First-principles data

With PBE0@PBE, we obtain for a freestanding sheet of WSeTe in R3m, #160 (2-layer) (remark: doubtful) an EA of 3.95 eV.

With DFT-PBEsol, we obtain for orthorhombic BaI2 in Pnma a mean atomic volume of 40.7 Å³/atom. In experiments on it, the volume is 42.18 Å³/atom (diffraction).

With HSE06@PBE, we obtain for Al5P3As2 in Imm2, #44 a calculated energy band gap of 2.15 eV.

With DFT-PBEsol, we obtain for B2 rhodium aluminide in Pm-3m, #221 a mean atomic volume of 13.1 Å³/atom.